Calculated properties

1. monoclinic GeO2 [C2/m, monoclinic]: PBEsol atomic volume 21 Å³ per atom [experiment: GeO2 (P42/mnm): volume = 9.20 Å³/atom (diffraction)]
2. trigonal GaBP2 [P3m1, trigonal], biaxial ε∥ = -1.6%, (11-20) plane: r²SCAN atomic volume 15 Å³ per atom
3. orthorhombic CBr3F [Pnma, orthorhombic]: DD-RSH-CAM calculated minimum vertical band gap 6.646 eV
4. cubic KBaHgSb [F-43m, cubic]: PBEsol strong-absorption onset (α = 10 μm⁻¹) 1.087 eV, optical reflectance for 589 nm light 60.45 %, refractive index at 589 nm 3.303, refractive index at 193 nm 0.649
5. rhombohedral SrCoNi3O8 [R-3m, rhombohedral]: PBEsol bulk elastic modulus 99 GPa
6. MgZn3SeTe3 [P3m1], on the lattice of MgCd3SeTe3: PBEsol mean nearest-neighbour (NN) spacing 2.706 angstrom, average Zn-site bond length (4 nearest neighbors) 2.730 angstrom
7. In5GaAs2Sb4 [Pm], +1% uniaxial strain along [010]: PET-OMAD-S (machine-learned potential) (remark: doubtful: this method may have relaxed the cell to another structure than the given one) atomic volume 25 Å³ per atom
8. tetragonal FeTi2Si2 [P4/mbm, tetragonal]: WC density of states within about 0.2 eV of the Fermi energy 0.613 states/eV per atom, degree of spin polarisation around EF -11.33 %, largest atomic spin magnetic moment 0.845 μB
9. rhombohedral LiScHf2O6 [R3, rhombohedral]: N12-SX (remark: doubtful) direction-averaged hole mass mh (harmonic mean) 2.122 m0
10. Al2PAs [R-3m]: PBEsol bulk elastic modulus 71 GPa
11. monoclinic Ag2ZnSiO4 [Pc, monoclinic], biaxial ε∥ = +1%, (010) plane: PBEsol atomic volume 13 Å³ per atom [experiment: unstrained Ag2ZnSiO4 (Pc): volume = 12.98 Å³/atom (diffraction)]
12. trigonal In2Ga2PSb3 [P3m1, trigonal], fixed In2Ga2AsSb3 cell: r²SCAN bulk elastic modulus 45 GPa
13. V2MoO8 [Cmm2], +2% biaxial strain in the (010) plane, other dimensions held: GW (G0W0@r2SCAN) calculated E_gap 2.1 eV
14. rhombohedral KTlC2O6 [R-3, rhombohedral]: MACE-MPA-0+D3(BJ) (machine-learned potential) E_form -1.6 eV/atom
15. tetragonal ordered Sn0.5Si0.5P [I-42d, tetragonal]: r2SCAN+SOC density of states within about 0.2 eV of the Fermi energy 0.129 states/eV per atom
16. orthorhombic LiCuZnHfS4 [P222, orthorhombic], uniaxial strain ε = +1% along [010]: PET-MAD-S 1.6 (machine-learned potential) atomic volume 20 Å³ per atom
17. CaCoSb2 [P4/nmm], at 6 GPa: PBEsol density of states within about 0.2 eV of the Fermi energy 0.542 states/eV per atom, degree of spin polarisation around EF 11.38 %, largest atomic spin magnetic moment 0.530 μB, element-resolved orbital moment for the most magnetic element 0.037 μB
18. orthorhombic Ir6NiRu [Cmmm, orthorhombic]: PBEsol atomic volume 14 Å³ per atom
19. monoclinic VCdI4 [C2/m, monoclinic]: LDA net spin moment 0.5 μ_B/atom
20. rhombohedral LuSiO [R-3m, rhombohedral], +2.25% shear deformation between [11-20] and [1-100]: r²SCAN direction-averaged hole mass mh (harmonic mean) 0.614 m0, E_strain 1.816 meV per atom, shearing stress 1.596 GPa
21. AuCuO [Cmcm]: HSE06 calculated minimum vertical band gap 1.955 eV
22. Sn5S2SeTe2 [R-3m], +1.6% biaxial strain in the (0001) plane: HSE06 calculated E_gap 0.0 eV
23. rhombohedral Cd6ZnTe7 [R3m, rhombohedral]: MACE-MPA-0 (machine-learned potential) elastic modulus C44 10.50 GPa, Poisson's ratio from the Hill-averaged bulk and shear moduli 0.340, longitudinal wave speed cL in a polycrystal 3.065 km s⁻¹, polycrystalline shear wave velocity 1.510 km s⁻¹, Debye temperature derived from elastic moduli 153.2 K
24. hexagonal NaZnP [P-6m2, hexagonal]: PBEsol (remark: doubtful) direction-averaged optical dielectric constant 9.121, directionally averaged long-wavelength refractive index 3.020
25. cubic CrNi3S4 [P-43m, cubic]: PET-OMat-S (machine-learned potential) bulk elastic modulus 62 GPa
26. orthorhombic CuGeP2 [Fdd2, orthorhombic]: r²SCAN atomic volume 19 Å³ per atom
27. SrRhAg2F8 [I-4m2], at 2 GPa: r²SCAN volume change -2.103 %
28. TaNO [C2/m], +1.6% biaxial strain in the (100) plane: r²SCAN (remark: doubtful) direction-averaged hole mass mh (harmonic mean) 1.245 m0
29. TiGaBr6 [R-3]: PBEsol atomic volume 26 Å³ per atom
30. TiAlO3 [R3m]: rSCAN atomic volume 10 Å³ per atom
31. tetragonal MoRh8 [I4/mmm, tetragonal]: WC density of states within about 0.2 eV of the Fermi energy 1.010 states/eV per atom
32. monoclinic HgN6 [P2_1/c, monoclinic], biaxial ε∥ = +0.75%, (100) plane: rev-vdW-DF2 cell parameter a 3.840 angstrom, b 16.62 angstrom, c-axis lattice parameter 8.001 angstrom, ρ_calc 3.989 g/cm3, mean nearest-neighbour (NN) spacing 1.308 angstrom, minimum first-shell coordination distance d_min of N 1.153 angstrom